{"compound": "FeIrO4", "space_group": "Cmmm", "method": "r2SCAN", "largest atomic moment [μB]": 3.72, "magnetisation [T]": 0.58, "size of the spin polarisation at Fermi level [%]": 29, "lead of parallel spins over the best other order [meV per magnetic atom]": 5}
{"compound": "PuGa3", "space_group": "P63/mmc", "method": "r2SCAN", "largest atomic moment [μB]": 5.00, "magnetisation [T]": 0.00, "size of the spin polarisation at Fermi level [%]": 0.00, "lead of parallel spins over the best other order [meV per magnetic atom]": -63}
{"compound": "Sr2CuTeO6", "space_group": "I4/m", "method": "r2SCAN+U+rVV10", "largest atomic moment [μB]": 0.73, "magnetisation [T]": 0.00, "lead of parallel spins over the best other order [meV per magnetic atom]": -4, "measured": "ordered moment 0.69 μB (tetragonal double perovskite, powder, for Cu, 1.5 K, neutron diffraction)"}
{"compound": "SrCoF5", "space_group": "P21/c", "method": "r2SCAN+U", "largest atomic moment [μB]": 3.11, "magnetisation [T]": 0.00, "lead of parallel spins over the best other order [meV per magnetic atom]": -30}
{"compound": "KFeH4P4O14", "space_group": "P-1", "method": "r2SCAN+U+rVV10", "largest atomic moment [μB]": 4.09, "magnetisation [T]": 0.00, "lead of parallel spins over the best other order [meV per magnetic atom]": -2}
{"compound": "CaNi2F6", "space_group": "P-31m", "method": "r2SCAN+U", "remark": "the magnetic order is undecided", "largest atomic moment [μB]": 1.75, "magnetisation [T]": 0.41, "lead of parallel spins over the best other order [meV per magnetic atom]": 0.0}
{"compound": "Mn5Co6Ge", "space_group": "P-3m1", "method": "r2SCAN", "largest atomic moment [μB]": 3.08, "magnetisation [T]": 1.78, "size of the spin polarisation at Fermi level [%]": 99, "lead of parallel spins over the best other order [meV per magnetic atom]": 11}
{"compound": "SmNpO4", "space_group": "R-3m", "method": "r2SCAN", "remark": "4f moments left out", "largest atomic moment [μB]": 1.81, "magnetisation [T]": 0.30}
{"compound": "MnCo5Ga2", "space_group": "P4/mmm", "method": "r2SCAN", "largest atomic moment [μB]": 3.26, "magnetisation [T]": 1.29, "size of the spin polarisation at Fermi level [%]": 4, "lead of parallel spins over the best other order [meV per magnetic atom]": 103}
{"compound": "Cu3ScO6", "space_group": "Cmmm", "method": "r2SCAN+U", "largest atomic moment [μB]": 0.94, "magnetisation [T]": 0.00, "lead of parallel spins over the best other order [meV per magnetic atom]": -46}
{"compound": "Mn7(HPO4)4(PO4)2", "space_group": "P-1", "method": "r2SCAN+U", "remark": "the magnetic order is undecided", "largest atomic moment [μB]": 4.30, "magnetisation [T]": 0.13, "lead of parallel spins over the best other order [meV per magnetic atom]": -5}
{"compound": "Nb4Fe3", "space_group": "P6/mmm", "method": "r2SCAN", "largest atomic moment [μB]": 2.35, "magnetisation [T]": 0.59, "size of the spin polarisation at Fermi level [%]": 5, "lead of parallel spins over the best other order [meV per magnetic atom]": 6}
{"compound": "TbFeCl", "space_group": "R-3m", "method": "r2SCAN", "remark": "4f moments left out; the magnetic order is undecided", "largest atomic moment [μB]": 1.73, "magnetisation [T]": 0.20, "size of the spin polarisation at Fermi level [%]": 65, "lead of parallel spins over the best other order [meV per magnetic atom]": 0.0}
{"compound": "Sr3RuO6", "space_group": "P21/c", "method": "r2SCAN", "remark": "the magnetic order is undecided", "largest atomic moment [μB]": 1.09, "magnetisation [T]": 0.16, "lead of parallel spins over the best other order [meV per magnetic atom]": -1}
{"compound": "α-MnS", "space_group": "Fm-3m", "method": "r2SCAN", "largest atomic moment [μB]": 4.30, "magnetisation [T]": 0.00, "lead of parallel spins over the best other order [meV per magnetic atom]": -116, "measured": "ordered moment 5 μB (α, for Mn, low temperature, neutron diffraction)"}
{"compound": "Gd3ReO7", "space_group": "Cmcm", "method": "r2SCAN", "remark": "the magnetic order is undecided", "largest atomic moment [μB]": 6.87, "magnetisation [T]": 0.00, "lead of parallel spins over the best other order [meV per magnetic atom]": -17}
{"compound": "gamma′-Fe4N", "space_group": "Pm-3m", "method": "r2SCAN", "largest atomic moment [μB]": 3.13, "magnetisation [T]": 2.33, "size of the spin polarisation at Fermi level [%]": 61, "lead of parallel spins over the best other order [meV per magnetic atom]": 270, "measured": "ordered moment 3 μB (perovskite type, for Fe, Fe(e) site), saturation magnetisation 1.75 T (293 K)"}
{"compound": "Fe15Pt", "space_group": "Pm-3m", "method": "r2SCAN", "largest atomic moment [μB]": 2.87, "magnetisation [T]": 2.47, "size of the spin polarisation at Fermi level [%]": 65, "lead of parallel spins over the best other order [meV per magnetic atom]": 171}
{"compound": "FeO", "space_group": "C2/c", "method": "r2SCAN+U", "largest atomic moment [μB]": 3.39, "magnetisation [T]": 0.00, "lead of parallel spins over the best other order [meV per magnetic atom]": -52, "measured": "FeO (Fm-3m): ordered moment 4.03 μB (for Fe, for the composition Fe₀.₉₉O, at 8 K, by neutron diffraction, on a powder)"}
{"compound": "ZrFe6Ge6", "space_group": "P6/mmm", "method": "r2SCAN", "largest atomic moment [μB]": 2.54, "magnetisation [T]": 0.00, "size of the spin polarisation at Fermi level [%]": 0.00, "lead of parallel spins over the best other order [meV per magnetic atom]": -33, "measured": "ordered moment 1.96 μB (for Fe, 2 K, powder neutron diffraction)"}
{"compound": "Nd2Co2Ga", "space_group": "Immm", "method": "r2SCAN", "remark": "4f moments left out", "largest atomic moment [μB]": 1.55, "magnetisation [T]": 0.28, "size of the spin polarisation at Fermi level [%]": 8, "lead of parallel spins over the best other order [meV per magnetic atom]": 28}
{"compound": "Mn2CoSi", "space_group": "I-4m2", "method": "r2SCAN", "largest atomic moment [μB]": 3.10, "magnetisation [T]": 0.25, "size of the spin polarisation at Fermi level [%]": 70, "lead of parallel spins over the best other order [meV per magnetic atom]": -163}
{"compound": "TmCrB4", "space_group": "Pbam", "method": "r2SCAN", "remark": "4f moments left out", "largest atomic moment [μB]": 1.57, "magnetisation [T]": 0.00, "size of the spin polarisation at Fermi level [%]": 0.00, "lead of parallel spins over the best other order [meV per magnetic atom]": -206}
{"compound": "Nb2Fe3Si", "space_group": "P63/mmc", "method": "r2SCAN", "largest atomic moment [μB]": 2.29, "magnetisation [T]": 0.00, "size of the spin polarisation at Fermi level [%]": 0.00, "lead of parallel spins over the best other order [meV per magnetic atom]": -23}
{"compound": "La4Os6O19", "space_group": "I23", "method": "r2SCAN", "largest atomic moment [μB]": 0.63, "magnetisation [T]": 0.06, "size of the spin polarisation at Fermi level [%]": 98, "lead of parallel spins over the best other order [meV per magnetic atom]": -25}
{"compound": "LuFe4Al8", "space_group": "I4/mmm", "method": "r2SCAN", "largest atomic moment [μB]": 1.95, "magnetisation [T]": 0.43, "size of the spin polarisation at Fermi level [%]": 45, "lead of parallel spins over the best other order [meV per magnetic atom]": 5, "measured": "ordered moment 1.3 μB (for Fe)"}
{"compound": "W2FeB2", "space_group": "P4/mbm", "method": "r2SCAN", "largest atomic moment [μB]": 2.38, "magnetisation [T]": 0.00, "size of the spin polarisation at Fermi level [%]": 0.00, "lead of parallel spins over the best other order [meV per magnetic atom]": -65}
{"compound": "Fe3SnC", "space_group": "Pm-3m", "method": "PBEsol", "remark": "the magnetic order is undecided", "largest atomic moment [μB]": 0.48, "magnetisation [T]": 0.00, "size of the spin polarisation at Fermi level [%]": 0.00, "lead of parallel spins over the best other order [meV per magnetic atom]": -1}
{"compound": "ScFeCo2", "space_group": "R-3m", "method": "r2SCAN", "largest atomic moment [μB]": 2.80, "magnetisation [T]": 1.04, "size of the spin polarisation at Fermi level [%]": 55, "lead of parallel spins over the best other order [meV per magnetic atom]": 143}
{"compound": "BaCo2Ge2", "space_group": "I4/mmm", "method": "r2SCAN", "largest atomic moment [μB]": 1.30, "magnetisation [T]": 0.00, "size of the spin polarisation at Fermi level [%]": 0.00, "lead of parallel spins over the best other order [meV per magnetic atom]": -26}
{"compound": "Sc4V2O9", "space_group": "P-3c1", "method": "r2SCAN+U", "largest atomic moment [μB]": 1.52, "magnetisation [T]": 0.00, "lead of parallel spins over the best other order [meV per magnetic atom]": -7.5}
{"compound": "KLi2FeO3", "space_group": "Cmcm", "method": "r2SCAN", "largest atomic moment [μB]": 3.51, "magnetisation [T]": 0.00, "lead of parallel spins over the best other order [meV per magnetic atom]": -224}